Computed values

* In$_2$Ga$_3$AlAs$_6$ [#1], biaxial ε$_∥$ = +2.4%, (001) plane: r²SCAN longest distance from Ga to its first shell of neighbours 2.524 Å, strain normal to the (001) plane -0.935 %
* AgCuSn$_2$ [#58]: TPSS (remark: doubtful: it includes the strain energy of another functional's geometry) energy of formation 0.04 eV/atom
* LaYRu$_4$Sb$_4$ [#12], under uniaxial strain of +0.75% in the [001] direction: RPBE density of states within about 0.2 eV of the Fermi level 0.471 states/eV per atom
* Co$_2$Ni$_5$Al$_7$ [#10], (010) plane strained biaxially by +2.4%, remaining dimensions unchanged: MEAM (force field) energy relative to the unstrained cell 14.05 meV/atom, mean in-plane stress, positive in tension 7.358 GPa
* Li$_2$BiNbO$_6$ [#148], biaxial ε$_∥$ = -0.5%, (0001) plane: r²SCAN mean electron mass 0.66 m_e
* AuZn$_2$ [#139]: PET-MAD-S 1.6 (machine-learned potential) volume 15.3 Å³/atom
* TaNbCN [P-6], +1% uniaxial strain along [0001]: GGA-PBE mean transverse strain -0.220 %
* Ga$_2$AlPAs$_2$ [#5]: GGA-PBEsol lattice constant a 5.595 Å, lattice constant b 16.77 Å, lattice constant c 5.593 Å, density 4.395 g/cm³, mean distance to the nearest neighbour 2.396 Å, β of the conventional cell 90.00 °
* Al$_2$NP [#160]: CHGNet 0.3.0 (machine-learned potential) (remark: doubtful: it relaxed to a cell whose proportions differ from the given one's by over 8%) lowest optical phonon at the zone centre (negative if imaginary) 123.4 cm⁻¹
* Sn$_7$ZnO$_8$ [#8]: rev-vdW-DF2 lattice constant a 5.222 Å, lattice constant b 4.487 Å, lattice constant c 23.44 Å, density 6.223 g/cm³, mean distance to the nearest neighbour 2.138 Å, β of the conventional cell 95.60 °
* FePtNi$_2$ [#25], under uniaxial strain of +1.5% in the [100] direction: PW91 density of states within about 0.4 eV of the Fermi level 0.915 states/eV per atom, spin polarisation near the Fermi level -53.24 %, largest spin moment on one atom 3.049 μB
* rock-salt TlCl [#225]: GW (G0W0@PBEsol) calculated band gap 3.40 eV; vs measured: TlCl (cubic, Pm-3m): band gap = 3.2 eV
* AuIn$_2$Sn$_2$ [#15], under uniaxial strain of +3.6% in the [001] direction: PET-OMat-S (machine-learned potential) volume 26.1 Å³/atom
* CsCl-type TiCo: TPSS density of states within about 0.2 eV of the Fermi level 0.731 states/eV per atom, mean Fermi velocity 3.913 10⁵ m/s, largest spin moment on one atom 1.119 μB
* SiSn [#187]: PET-OMat-S (machine-learned potential) volume 27.9 Å³/atom
* Si6C5Ge [P3m1]: SevenNet-0 (machine-learned potential) (remark: doubtful: it includes the strain energy of another functional's geometry) energy of formation -0.07 eV/atom
* C$_3$Sn [#115]: GGA-PBEsol calculated band gap 0.32 eV
* CuAu-ordered InGaSb$_2$: MACE-MPA-0+D3(BJ) (machine-learned potential) transverse speed of sound in a polycrystal 1.917 km/s, elastic Debye temperature 202.0 K
* CuAu-ordered GaAlAs2 [P-4m2], +1% biaxial strain in the (001) plane: GFN1-xTB (tight binding) energy relative to the unstrained cell 1.126 meV/atom, mean in-plane stress, positive in tension 0.773 GPa
* TiSiO$_4$ [#216]: PET-MAD-S 1.6 (machine-learned potential) (remark: without LO-TO splitting) top optical phonon 1055 cm-1
* Ca$_2$SnVO$_6$ [#123]: HSE (remark: doubtful) net moment 0.10 μB/atom
* Zn$_6$S$_3$SeTe$_2$ [#156], (0001) plane strained biaxially by +1.6%, remaining dimensions unchanged: GGA-PBEsol mean electron mass 0.11 m_e
* NiAs-type PtSn [P63/mmc], -2% uniaxial strain along [11-20]: GGA-PBEsol volume 19.9 Å³/atom; vs measured: unstrained PtSn (P63/mmc): volume = 19.81 Å³/atom (diffraction)
* MoReS$_3$Se [#156], biaxial ε$_∥$ = +1.2%, (0001) plane: GGA-PBE calculated band gap 0.00 eV